Task: estimate the PBEsol result for epsilon-HfH2 (I4/mmm) (-1.6% biaxial strain in the (001) plane).
Answer: basal-plane ρλ 17.59 10⁻¹⁶ Ω m², ρλ along the c-axis 16.61 10⁻¹⁶ Ω m², strain energy per atom 2.780 meV/atom and mean biaxial stress (tension positive) -2.892 GPa

Task: estimate the PBEsol result for cubic AlAg₂Li (Fm3̄m) (remark: without LO-TO splitting).
Answer: highest Γ-point phonon frequency 370 cm⁻¹

Q: What does PBE give for trigonal ZrSi₂N₃ (P3̄m1)?
A: The D(E) averaged from about 0.2 eV below to about 0.2 eV above EF is 0.252 states/eV per atom.

Task: estimate the GW (G0W0 from PBE) result for cubic Rb₂Te.
Answer: calculated E_gap 3.38 eV
Measurements on Rb2Te (phase not stated) find a band gap of 3.3 eV.

Task: estimate the PBEsol result for T2-MgAl2C2 (P-3m1).
Answer: directionally averaged hole effective mass (harmonic mean) 0.607 mₑ, GH 94.96 GPa, E_Hill 231.8 GPa, elastic stiffness coefficient c11 337.9 GPa and elastic stiffness coefficient c12 90.10 GPa

Task: estimate the PBEsol result for tetragonal InGaN₂ (I4̄2d).
Answer: mass density 6.647 g/cm3, mean distance to the closest neighbouring atom 2.006 angstrom, lattice parameter a 4.763 angstrom, unit-cell edge length c 9.362 angstrom and average of the 4 shortest interatomic distances from the Ga site 1.956 angstrom

Task: estimate the LDA result for cubic PtZrSi (F4̄3m).
Answer: volume 18.4 A^3/atom
In experiments on PtZrSi (Pnma), the volume is 16.17 Å³/atom (295 K, diffraction).

Q: What does PET-OMAD-S (machine-learned potential) give for rhombohedral GeC (R3̄m) (+1.2% uniaxial strain along [0001])?
A: The strain energy per atom is 3.082 meV/atom and the uniaxial stress (tension positive) is 5.720 GPa.

Q: What does PBEsol on HSE06 bands + spin-orbit coupling give for trigonal GaScN₂ (P3m1) (-1.5% biaxial strain in the (0001) plane)?
A: The 300 K electron mobility averaged over x, y and z is 740.3 cm2/V·s, the 300 K electron mobility averaged within the strain plane is 891.5 cm2/V·s and the electron mobility μ⊥ (perpendicular to the strained plane, T = 300 K) is 437.8 cm2/V·s.

Q: What does PBEsol give for cubic Li₃KI₄ (Pm3̄m)?
A: The bulk modulus B0 is 18 GPa.

Task: estimate the LDA result for CrB-type CaSi (Cmcm) (at 8 GPa).
Answer: D(E) averaged from about 0.2 eV below to about 0.2 eV above EF 0.456 states/eV per atom

Q: What does PBEsol give for nickeline (NiAs) (-2% biaxial strain in the (0001) plane)?
A: The volume is 13.6 A^3/atom.
Measurements on unstrained NiAs (P63/mmc) find a volume of 14.07 Å³/atom (diffraction).